{"compound": "monoclinic Cd1 Hf1 O7 Si2", "space_group": "C2", "method": "revPBE", "formation energy [eV per atom]": -2.5}
{"compound": "cubic O2 Si1", "space_group": "P213", "method": "rigid-ion Morse (force field)", "volume [Å³ per atom]": 14, "observed": "volume 15.29 Å³/atom (diffraction)"}
{"compound": "orthorhombic B6 In1 N7", "space_group": "Fmm2", "method": "SevenNet-0+D3(BJ) (machine-learned potential)", "formation energy [eV per atom]": -0.9}
{"compound": "orthorhombic Mg5 O6 Zn1", "space_group": "Cmmm", "method": "PBEsol+D3", "formation energy [eV per atom]": -2.8}
{"compound": "Ti2MoWCN", "space_group": "Imm2", "system": "+1% biaxial strain in the (001) plane", "method": "optB88-vdW", "calculated band gap [eV]": 0.0}
{"compound": "tetragonal ordered Sn0.5Ge0.5O2", "space_group": "P-421m", "system": "sheared by +2.25% between the [100] and [001] axes", "method": "PBE+D3", "energy relative to the unstrained cell [meV/atom]": 1.622, "shear stress [GPa]": 2.007}
{"compound": "trigonal Al1 Ga2 N3", "space_group": "P3m1", "system": "9 GPa", "method": "PW91", "calculated smallest direct gap [eV]": 2.790, "observed": "Al1 Ga2 N3 (alloy, P63mc): band gap 4.09 eV (film, photoluminescence peak)"}
{"compound": "gamma-GeTe", "method": "DFT-LDA", "remark": "doubtful", "volume [Å³ per atom]": 25, "observed": "GeTe (Fm-3m): volume 27.16 Å³/atom (diffraction)"}
{"compound": "SnGe4Si", "space_group": "P21", "method": "r2SCAN meta-GGA", "lattice constant a [Å]": 7.041, "lattice constant b [Å]": 6.711, "lattice constant c [Å]": 7.043, "density [g/cm³]": 5.038, "mean distance to the nearest neighbour [Å]": 2.447, "β of the conventional cell [°]": 120.0}
{"compound": "RbKH4N2", "space_group": "Pm", "system": "-1.5% uniaxial strain along [100]", "method": "r2SCAN meta-GGA", "remark": "doubtful", "hole mass (harmonic mean over directions) [m_e]": 1.733}
{"compound": "Na4MnN2S", "space_group": "P4/mmm", "method": "MACE-MPA-0 (machine-learned potential)", "remark": "without LO-TO splitting", "highest zone-center phonon frequency [cm⁻¹]": 509}
{"compound": "tetragonal Cu2 N1 P1 Pb1", "space_group": "P4/mmm", "method": "WC", "volume [Å³ per atom]": 16}
{"compound": "tetragonal ordered Sc0.5Al0.5N", "space_group": "P4/mmm", "system": "biaxially strained by +1.5% in the (100) plane", "method": "r2SCAN meta-GGA", "mean electron effective mass [electron masses]": 0.29}
{"compound": "B2 NiAl", "space_group": "Pm-3m", "system": "-1% uniaxial strain along [111]", "method": "PW91", "volume [Å³ per atom]": 12, "observed": "unstrained NiAl (Pm-3m): volume 11.96 Å³/atom (diffraction)"}
{"compound": "monoclinic Al1 Mn2 Sb1", "space_group": "P21", "method": "DFT (PBE)", "shortest distance from Mn to its first shell of neighbours [Å]": 2.514, "longest distance from Mn to its first shell of neighbours [Å]": 3.129}
{"compound": "trigonal Hf1 N3 Nb1 Zr1", "space_group": "P-3m1", "system": "+2% uniaxial deformation along [11-20]", "method": "DFT (PBE)", "lattice constant c [Å]": 15.51, "density [g/cm³]": 9.665, "mean distance to the nearest neighbour [Å]": 2.236, "shortest distance from Zr to its first shell of neighbours [Å]": 2.273, "longest distance from Zr to its first shell of neighbours [Å]": 2.317, "mean transverse strain [%]": -0.637}
{"compound": "Sc2InN3", "space_group": "P-3m1", "method": "HSEsol", "calculated smallest direct gap [eV]": 3.293}
{"compound": "tetragonal B2 Co1 V1", "space_group": "I-4m2", "system": "7.5 GPa", "method": "r2SCAN meta-GGA", "volume [Å³ per atom]": 8}
{"compound": "WMo2ReSe8", "space_group": "Pmm2", "method": "GFN1-xTB (tight binding)", "remark": "doubtful: it relaxed to a cell whose proportions differ from the given one's by over 8%", "density of states within about 0.4 eV of the Fermi level [states/eV per atom]": 0.245, "shear modulus (Hill average) [GPa]": 22.50, "Young's modulus (Hill average) [GPa]": 57.68}
{"compound": "rock-salt GeSe", "space_group": "Fm-3m", "method": "rev-vdW-DF2", "volume [Å³ per atom]": 22, "observed": "GeSe (Pnma): volume 22.57 Å³/atom (diffraction)"}
{"compound": "In7GaP4As4", "space_group": "Pmm2", "system": "+1.6% biaxial strain in the (001) plane, other dimensions held", "method": "DFT (PBE)", "energy relative to the unstrained cell [meV/atom]": 5.001, "mean in-plane stress, positive in tension [GPa]": 1.796}
{"compound": "ordered WSe1.5S0.5", "system": "2D form", "method": "r2SCAN meta-GGA", "hole mass (harmonic mean over directions) [m_e]": 0.421}
{"compound": "hexagonal Co3 Lu1 P2", "space_group": "P6/mmm", "system": "keeping the HfCo3P2 lattice", "method": "r2SCAN meta-GGA", "density of states within about 0.2 eV of the Fermi level [states/eV per atom]": 0.440, "largest spin moment on one atom [μB]": 0.041}
{"compound": "trigonal ordered AlSb0.5As0.5", "space_group": "P3m1", "method": "r²SCAN+rVV10", "hole mass (harmonic mean over directions) [m_e]": 0.263}